Simulation summary

EAM (force field) run on Zr3Pt [#223] finished: lowest optical phonon at the zone centre (negative if imaginary) = 51.60 cm⁻¹
r2SCAN run on BiGaO3 [#8] finished: static dielectric constant = 36
PBEsol run on L12 Pt3Ag [Pm-3m], -1.6% uniaxial strain along [001] finished: volume = 15 Å³ per atom; vs lab value: unstrained Pt3Ag (Pm-3m): volume 14.83 Å³/atom (diffraction)
r2SCAN run on Ru2CoAl4 [R-3m], +1% uniaxial strain along [11-20] finished: lowest optical phonon at the zone centre (negative if imaginary) = 104.4 cm⁻¹
HSE06 run on La2CuAgPt4Zn4 [#10] finished: formation energy = -0.7 eV per atom
HSE06 run on AgPt2Cu [#47] finished: volume = 15 Å³ per atom
PBEsol run on ReIr5 [#65], (001) in-plane biaxial strain of -1.5% finished: density of states within about 0.2 eV of the Fermi level = 0.756 states/eV per atom, energy relative to the unstrained cell = 14.55 meV/atom, mean in-plane stress, positive in tension = -11.28 GPa
optB88-vdW run on MgGeSe2 [#166] finished: formation energy = -0.8 eV per atom
r2SCAN0 run on BaSrTeBr2 [#10] (remark: doubtful: it includes the strain energy of another functional's geometry) finished: energy of mixing from Sr2TeBr2 and Ba2TeBr2 in the R-3m structure = 4.566 meV/atom
SCAN run on CaZnP [#12] (remark: doubtful: it includes the strain energy of another functional's geometry) finished: formation energy = -0.9 eV per atom
r2SCAN run on β-cristobalite SiO2 [#122], [110] axis strained uniaxially by -1% finished: volume = 15 Å³ per atom; vs lab value: unstrained SiO2 (P3221): volume 12.58 Å³/atom (298 K, diffraction)
HSE12 run on Ag2Pd3Zn [#123] (remark: doubtful: it relaxed to a cell whose proportions differ from the given one's by over 8%; without LO-TO splitting) finished: highest zone-center phonon = 201 cm⁻¹
PBEsol run on Sr4MgTe5 [#166] finished: volume = 34 Å³ per atom
HSE06 run on NbIrCo [#194], [11-20] axis strained uniaxially by +2.4% finished: calculated band gap = 0.0 eV
DD-RSH-CAM run on InAlO3 [R3c] finished: calculated band gap = 5.3 eV
GFN1-xTB (tight binding) run on GeSi3C6 [Cm] (remark: doubtful: it relaxed to a cell whose proportions differ from the given one's by over 8%) finished: lowest optical phonon at the zone centre (negative if imaginary) = 119.8 cm⁻¹
HSE06 run on Y3SnAs4 [#221] finished: density of states within about 0.4 eV of the Fermi level = 0.127 states/eV per atom
r2SCAN run on ordered Ga0.5Al0.5As0.75Sb0.25 [#35], [010] axis strained uniaxially by +3% finished: volume = 25 Å³ per atom
HSE06 run on CaY2O4 [#63] finished: calculated smallest direct gap = 4.849 eV
r2SCAN run on BeHgZn2S4 [#160] finished: volume = 20 Å³ per atom
PBEsol run on Mn2Sn [#139] finished: elastic constant C12 = 118.9 GPa, elastic constant C13 = 119.3 GPa, elastic constant C33 = 196.2 GPa, elastic constant C44 = 78.90 GPa, largest spin moment on one atom = 2.098 μB, Poisson's ratio (Hill average) = 0.347
PBEsol run on Ga3NPAs [#156] finished: volume = 18 Å³ per atom
rSCAN run on NaGaSe2S [Cm] finished: volume = 24 Å³ per atom
r2SCAN run on InAl4N2As3 [#160] finished: density of states within about 0.2 eV of the Fermi level = 0.064 states/eV per atom
MACE-MPA-0 (machine-learned potential) run on ordered CsYS1.5Te0.5 [#156] finished: bulk modulus = 36 GPa
r2SCAN run on fergusonite LaNbO4 [#15], (010) in-plane biaxial strain of +1% finished: volume = 14 Å³ per atom; vs lab value: unstrained LaNbO4 (C2/c): volume 13.85 Å³/atom (diffraction)
HSE12s+SOC run on Zr3AgAl3Si2 [P-62m] finished: volume = 17 Å³ per atom
r2SCAN run on ordered TiMnAl1.5Ga0.5 [#107] (remark: doubtful) finished: volume = 15 Å³ per atom
PET-MAD-S 1.6+D3(BJ) (machine-learned potential) run on ordered Al2Se1.5S1.5 [#8] finished: shear modulus (Hill average) = 23.50 GPa, Young's modulus (Hill average) = 59.23 GPa, highest zone-centre vibration of the computed cell = 508.3 cm⁻¹, energy of mixing from Al2Se3 and Al2S3 in the P3m1 structure = 11.70 meV/atom, Poisson's ratio (Hill average) = 0.260
PBEsol run on LaPd2Al [Pmmn] (remark: doubtful) finished: density of states within about 0.2 eV of the Fermi level = 0.524 states/eV per atom
PET-OMat-S (machine-learned potential) run on Hf3Cu2Zn [P4/mmm] finished: volume = 17 Å³ per atom
PBE0 run on MoCl3 [#167] (remark: not the ground state) finished: magnetic moment = 0.8 μB per atom